We ran DFT-PBEsol on CrVO4 in Pmn21 and found that its formation energy is -2.15 eV per atom.

When SnSi5 in P3m1 is calculated with PET-OMAD-S (machine-learned potential), the bulk modulus is 75 GPa.

We ran DFT-PBEsol on Cu3Au-type Ni3Pt (P = 4 GPa) (remark: doubtful) and found that its mean Fermi velocity is 2.275 10⁵ m/s.

When SnFe3 in P6_3/mmc (ferromagnetic) is calculated with BLYP, the formation energy is 0.14 eV per atom.

When ZnPb3S2Te2 in P4/mmm is calculated with MACE-MPA-0 (machine-learned potential) (remark: without LO-TO splitting), the highest zone-center phonon frequency is 153 cm⁻¹.

When NiCoFe in Imm2 is calculated with PET-OMat-S (machine-learned potential) (remark: without LO-TO splitting), the highest zone-center phonon frequency is 255 cm⁻¹.

When Pd3Rb2Se4 in Fddd (under uniaxial strain of +2% in the [010] direction) is calculated with PBE0@PBE, the calculated smallest direct gap is 2.656 eV.

We ran DFT (LDA) on In2PAs in P-4m2 and found that its volume is 25.9 Å³ per atom.

We ran DFT-PBEsol on In4NPAs2 in I-4 and found that its volume is 23.6 Å³ per atom.

We ran DFT-PBEsol on Zn3CdMg2O6 in Cm and found that its bulk modulus is 127 GPa.

When fluorite-type MgF2 in Fm-3m is calculated with GW (G0W0@LDA), the calculated smallest direct gap is 11.55 eV. In experiments on MgF2 (P42/mnm), the band gap is 12.2 eV.

When AgCoGdB2 in I-4m2 (P = 16 GPa) is calculated with DFT-PBEsol, the lattice constant a is 3.598 Å, the lattice constant c is 8.918 Å, the density is 9.946 g/cm³, the mean distance to the nearest neighbour is 2.133 Å, the shortest distance from Ag to its first shell of neighbours is 2.257 Å and the longest distance from Ag to its first shell of neighbours is 2.257 Å.

When NaYSn2O6 in P4/mmm is calculated with DFT-PBEsol, the formation energy is -2.10 eV per atom.

When SbTaP2I2 in P-6m2 (P = 1.5 GPa) is calculated with DFT-PBEsol, the calculated band gap is 0.00 eV.

When Li6CdCl8 in Fm-3m is calculated with DFT-r2SCAN, the Poisson's ratio (Hill average) is 0.239, the longitudinal speed of sound in a polycrystal is 4.693 km/s, the transverse speed of sound in a polycrystal is 2.747 km/s and the elastic Debye temperature is 342.0 K.

When Sn2ZnNi in P-3m1 (-0.5% isotropic strain within the (11-20) plane) is calculated with DFT-PBEsol, the strain normal to the (11-20) plane is 0.481 %.

We ran DFT-PBEsol on PdTi2ZrSi4 in Pm and found that its density is 5.453 g/cm³, its mean distance to the nearest neighbour is 2.473 Å, its lattice constant a is 4.949 Å, its lattice constant b is 3.669 Å, its lattice constant c is 6.803 Å and its β of the conventional cell is 90.69 °.

We ran MACE-MPA-0+D3(BJ) (machine-learned potential) on AgCl in P6_3mc and found that its shear modulus (Hill average) is 0.49 GPa, its Young's modulus (Hill average) is 1.46 GPa, its elastic constant C11 is 35.76 GPa, its elastic constant C12 is 35.08 GPa, its elastic constant C13 is 35.38 GPa and its elastic constant C33 is 39.63 GPa. When AgCl (Fm-3m) is measured, the shear modulus is 8.03 GPa (isotropic average of measured elastic constants) and the Young's modulus is 20 GPa.

When NbTe in P-3m1 is calculated with rev-vdW-DF2, the volume is 23.4 Å³ per atom.

When Al2CoIr in P4/mmm is calculated with DFT (LDA), the formation energy is -0.83 eV per atom.

When InSb in Pmmn (under uniaxial strain of -1% in the [010] direction) is calculated with DFT-PBE, the volume is 28.1 Å³ per atom. When unstrained InSb (F-43m) is measured, the volume is 34.12 Å³/atom (diffraction).

We ran optB88-vdW on a freestanding sheet of Bi2OSe2 and found that its ionization potential is 5.48 eV.

We ran WC on AlGa2N3 in Imm2 (at 8 GPa) and found that its volume is 10.8 Å³ per atom.

We ran DFT-r2SCAN on Ni3PdGeSi3 in Pm (-1% isotropic strain within the (100) plane) and found that its lattice constant a is 5.345 Å, its lattice constant b is 3.345 Å, its lattice constant c is 5.751 Å, its density is 7.097 g/cm³, its mean distance to the nearest neighbour is 2.302 Å and its shortest distance from Ge to its first shell of neighbours is 2.385 Å.